{"formula": "L12 YPd3", "sg": "Pm-3m", "case": "(110) surface", "xc": "DFT (r2SCAN)", "WF [eV]": 4.02}
{"formula": "Ruddlesden–Popper Sr4Ti3O10", "measured": "Sr4Ti3O10 (I4/mmm): band gap 3.39 eV (film, 49.3 nm, in the basal plane, ellipsometry and reflectivity)", "xc": "DD-r2SCANH with spin-orbit coupling", "theoretical bandgap energy [eV]": 3.93}